{"compound": "tetragonal CdCu2O4", "space_group": "I41/a", "method": "DD-RSH-CAM", "calculated widest gap near the Fermi level [eV]": 2.605, "calculated gap between filled and empty levels [eV]": 2.605}
{"compound": "monoclinic TlKS3", "space_group": "Cc", "system": "Se_S (next to 2 S), 1 of 24 replaced", "method": "PBEsol+D3", "calculated widest gap near the Fermi level [eV]": 0.837, "calculated gap between filled and empty levels [eV]": 0.837}
{"compound": "monoclinic HfSc2SiO7", "space_group": "Cm", "system": "Se_O (site 3 of 5), doped with 7.14% selenium", "method": "hybrid DFT (HSE06)", "calculated widest gap near the Fermi level [eV]": 5.116, "calculated gap between filled and empty levels [eV]": 5.116}
{"compound": "alpha-PbO2-type SnO2", "method": "hybrid DFT (HSE06)", "calculated widest gap near the Fermi level [eV]": 3.155, "calculated gap between filled and empty levels [eV]": 3.155, "experiment": "SnO2 (Pbcn): band gap = 3.74 eV (film, optical transmission)"}
{"compound": "hexagonal LiO", "space_group": "P63/mmc", "method": "HSE03", "calculated widest gap near the Fermi level [eV]": 4.382, "calculated gap between filled and empty levels [eV]": 4.382, "experiment": "optical gap = 3.0 eV (powder, 295 K, UV/Vis diffuse reflectance)"}
{"compound": "Zn6S2Se3Te", "space_group": "P-4m2", "system": "neutral Zn vacancy (site 3 of 3), 24-atom cell", "method": "DFT (r2SCAN)", "remark": "doubtful: the moment doesn't fit the electron count, so bands are partly filled on this k-mesh", "calculated widest gap near the Fermi level [eV]": 1.534, "calculated gap between filled and empty levels [eV]": 0.000}
{"compound": "LiZn2GaO4", "space_group": "I-42m", "method": "GW (G₀W₀@r2SCAN)", "calculated widest gap near the Fermi level [eV]": 3.885, "calculated gap between filled and empty levels [eV]": 3.885}
{"compound": "tetragonal Au2BaO2", "space_group": "I41/amd", "system": "V_O (q = 0), 30-atom host supercell", "method": "hybrid DFT (HSE06)", "calculated widest gap near the Fermi level [eV]": 2.447, "calculated gap between filled and empty levels [eV]": 2.447}